Computed values

According to r2SCAN, CCoO3 in R-3c, no. 167 (-1.5% uniaxial strain along [0001]) has a volume of 9.2 Å³ per atom. When unstrained CCoO3 (R-3c) is measured, the volume is 9.37 Å³/atom (diffraction).

According to PBEsol, indium gallium phosphide (InGa2P3) in P3m1, no. 156 has a volume of 21.9 Å³ per atom.